Computed values

compound & symmetry & case & theory & remark & result & expt. \\
\hline
Ga$_{2}$SSe & - & neutral missing selenium atom in a sheet, 32-atom cell & HSE06 hybrid DFT & - & computed widest gap near the Fermi level 1.796 eV; computed gap between filled and empty levels 1.796 eV & - \\
monoclinic Ge$_{3}$Si & Cm & substitutional gallium impurity at the germanium site (site 6 of 9), 3.7% Ga & GFN1-xTB (tight binding) & - & computed gap between filled and empty levels 0.000 eV & - \\
(1 0 0)-oriented monoclinic Pb$_{4}$S$_{3}$Te surface & C2/m & 14.2 Å film & MACE-MPA-0 (machine-learned potential) & - & surface energy 0.24 J/m² & - \\
HfSSe & - & sheet & DFT (PBEsol) & doubtful & ionization potential 6.56 eV & - \\
Zr2Zn & - & (100) film, about 8 Å thick, with Cd for the outermost Zn & DFT (PBE) & - & mean distance to the nearest neighbour 2.952 Å; height between the outermost atoms 7.281 Å; distance from a replaced site to the nearest atom of the rest of the film 3.119 Å & - \\
(10-10)-oriented α-NiS surface & P6$_{3}$/mmc & 5.9 Å film & DFT (PBEsol) & - & density of states within about 0.2 eV of the Fermi level 0.596 states/eV per atom & - \\
orthorhombic FeO$_{4}$V & Cmcm & - & HSE06 hybrid DFT & not the ground state; doubtful: the step to a band edge, which was taken from another method's bands, may not hold here & computed band gap 2.68 eV & FeO4V (phase I, P-1): band gap 2.1 eV \\
(1 1 0)-oriented cubic Ga$_{2}$LiRu surface & Fm-3m & 6.4 Å film & DFT (PBE) & - & mean distance to the nearest neighbour 2.589 Å; distance between the film's outermost nuclei 4.614 Å; shortest distance between two atoms 2.543 Å & - \\
InAl3N4 & P3m1 & - & r2SCAN+D4 & doubtful: it includes the strain energy of another functional's geometry & energy of formation -1.25 eV per atom & - \\
hexagonal MoNbS$_{8}$W$_{2}$ & P-6m2 & neutral niobium interstitial, 36-atom cell & GFN1-xTB (tight binding) & - & density of states within about 0.4 eV of the Fermi level 0.453 states/eV per atom & - \\
monoclinic GeO$_{8}$Si$_{3}$ & P2/m & neutral missing silicon atom (site 1 of 2), 48-atom cell & DFT (PBEsol) & - & mean outward shift of the defect site's first shell of neighbours 0.133 Å; largest shift of a host atom 0.168 Å & - \\
(0 0 1)-oriented orthorhombic C$_{3}$Ta$_{2}$Zr surface & Immm & 14.5 Å film & AM05 & - & density of states within about 0.2 eV of the Fermi level 0.277 states/eV per atom & - \\
(0 1 0)-oriented monoclinic O$_{7}$Sc$_{2}$SiTi surface & Cm & 8.8 Å film & DFT (PBE) & - & ionization potential 6.39 eV & - \\
(1 0 0)-oriented columbite O$_{2}$Ti surface & - & 4.6 Å film & HSE03 & - & computed band gap 4.34 eV & O2Ti (Pbcn): band gap 3.18 eV (powder, nanostructure, valence-loss EELS and UV-VIS diffuse reflectance) \\
rhombohedral Si$_{2}$TaTi & R-3m & - & DFT (PBE) & - & density of states within about 0.4 eV of the Fermi level 0.568 states/eV per atom & - \\
Mo3VS8 & Pmm2 & Re substituting for Mo (site 1 of 3), 1 in 6 & vdW-DF-cx & doubtful: it includes the strain energy of another functional's geometry & substitution energy 1.27 eV & - \\